r2SCAN run on TlNb3O8 in Cmm2 finished: crystallographic density D_x = 6.30 g cm⁻³, E_compound − E_competing phases = 28 meV atom⁻¹, cohesive energy of the solid = 6.32 eV atom⁻¹
r2SCAN run on vanadium gold carbide V3AuC2 in P2/m finished: crystallographic density D_x = 9.12 g cm⁻³, E_compound − E_competing phases = 41 meV atom⁻¹, cohesive energy of the solid = 5.94 eV atom⁻¹, DOS at the Fermi level = 0.62 per eV per atom
r2SCAN run on hafnium gold boride Hf2AuB3 in P-3m1 finished: magnetic moment per atom = 0.00 μ_B/atom
r2SCAN+rVV10 run on Sr6Cd2As2S5 in R-3m finished: shear modulus = 35 GPa, tensile modulus = 86 GPa
r2SCAN+U run on gadolinium copper zinc oxide Gd7Cu16ZnO32 in P1 finished: shear modulus = 63 GPa, tensile modulus = 166 GPa
HSE06 run on cerium cadmium aluminum sulfide Ce3CdAlS7 in P63 finished: calculated E_gap = 3.23 eV
r2SCAN run on scheelite-type CaMoO4 in I41/a finished: calculated E_gap = 3.81 eV [experiment: band gap = 3.87 eV (powder, optical band gap)]
HSE06 run on SrLaInSeS3 in Pmc21 finished: calculated smallest direct band-gap energy E_g,dir = 2.52 eV, bandgap calculated with spin–orbit coupling (SOC) = 2.39 eV